First-principles data

[MACE-MPA-0+D3(BJ) (machine-learned potential)] ordered Sn₀.₈Ge₀.₂Se₂ (P3̄m1): lowest optical phonon frequency at Γ (imaginary shown as negative) = 11.28 cm^-1
[DFT (PBE)] Rb₃NbO₈ (I4̄2m): lowest optical phonon frequency at Γ (imaginary shown as negative) = 32.34 cm^-1, ⟨ε∞⟩ = 2.691, isotropically averaged refractive index n(λ → ∞) = 1.640, birefringence Δn (ne − no) = -0.013
[DFT (PBE)] PdGeAs (F4̄3m): lowest optical phonon frequency at Γ (imaginary shown as negative) = 120.4 cm^-1
[PET-OMat-S (machine-learned potential)] MgCdNF (P3m1), +1.5% biaxial strain in the (0001) plane: lowest optical phonon frequency at Γ (imaginary shown as negative) = 76.08 cm^-1
[DFT (PBEsol)] SbAlNP (P3m1), fixed GaAlNP cell: lowest optical phonon frequency at Γ (imaginary shown as negative) = 80.69 cm^-1
[rev-vdW-DF2] alpha-SnO, ε_biax = +2.4% in the (001) plane: lowest optical phonon frequency at Γ (imaginary shown as negative) = 105.5 cm^-1
[DFT (PBEsol)] GaP (Pa3̄), fixed GaAs cell: lowest optical phonon frequency at Γ (imaginary shown as negative) = 79.35 cm^-1
[PET-OMat-S (machine-learned potential)] AuCu₅Sn₆ (C2/m): lowest optical phonon frequency at Γ (imaginary shown as negative) = 44.01 cm^-1
[DFT (PBEsol)] ordered Ge₀.₅Si₂.₅N₄ (I4̄), ε_biax = +3% in the (100) plane: lowest optical phonon frequency at Γ (imaginary shown as negative) = 216.4 cm^-1, ⟨ε∞⟩ = 5.021, isotropically averaged refractive index n(λ → ∞) = 2.241
[DFT (PBE)] InGaAlP₃ (P3m1), -2.25% axial strain in the [11̄00] direction: lowest optical phonon frequency at Γ (imaginary shown as negative) = 58.03 cm^-1
[DFT (PBEsol)] ordered AlP₀.₅As₀.₅ (R3m), applied [0001]–[11̄00] shear of +1.2%: lowest optical phonon frequency at Γ (imaginary shown as negative) = 84.61 cm^-1
[PET-OMat-S (machine-learned potential)] Lu₂Ru₃Si₅ (Ibam): lowest optical phonon frequency at Γ (imaginary shown as negative) = 68.94 cm^-1
[MACE-MPA-0 (machine-learned potential)] Pt₂CuAl₆ (I4/mmm), (001) in-plane biaxial strain of +1.5%, no out-of-plane cell relaxation: lowest optical phonon frequency at Γ (imaginary shown as negative) = 79.81 cm^-1
[PBE+D3(BJ)] boehmite (HAlO₂) (Cmc2₁), ε_biax = +1.6% in the (010) plane: lowest optical phonon frequency at Γ (imaginary shown as negative) = 226.9 cm^-1, ⟨ε∞⟩ = 2.920, isotropically averaged refractive index n(λ → ∞) = 1.709; vs measured: unstrained HAlO2 (Cmc21): refractive index 1.646 (at 589 nm, least principal value, optical mineralogy)
[DFT (PBEsol)] HfTiN2 (P4/mmm), at 4 GPa: lowest optical phonon frequency at Γ (imaginary shown as negative) = 210.7 cm^-1
[Stillinger-Weber (force field)] Cd₂Hg₂S₃Se (P3m1): lowest optical phonon frequency at Γ (imaginary shown as negative) = 43.64 cm^-1
[DFT (PBE)] ordered Al₀.₅Ga₀.₅P (P4̄m2), -2.25% axial strain in the [110] direction: lowest optical phonon frequency at Γ (imaginary shown as negative) = 120.9 cm^-1
[SCAN] zinc-blende BP (F-43m), +3% biaxial strain in the (001) plane: lowest optical phonon frequency at Γ (imaginary shown as negative) = 791.1 cm^-1
[PBE+D3(BJ)] alpha-Hg₃S₂Cl₂: lowest optical phonon frequency at Γ (imaginary shown as negative) = 29.65 cm^-1
[PET-OMat-S (machine-learned potential)] Pt3NiGeSi3 (Pm): lowest optical phonon frequency at Γ (imaginary shown as negative) = 34.34 cm^-1
[PET-MAD-S 1.6+D3(BJ) (machine-learned potential)] trigonal Se (P3121): lowest optical phonon frequency at Γ (imaginary shown as negative) = 94.36 cm^-1
[DFT-LDA] trigonal Te, ε_biax = +1.5% in the (0001) plane: lowest optical phonon frequency at Γ (imaginary shown as negative) = 80.83 cm^-1
[SCAN] ceria (CeO2) (Fm-3m): lowest optical phonon frequency at Γ (imaginary shown as negative) = 261.2 cm^-1
[Stillinger-Weber (force field)] WS2, sheet, +1.5% uniaxial strain along a shortest lattice vector: lowest optical phonon frequency at Γ (imaginary shown as negative) = 276.0 cm^-1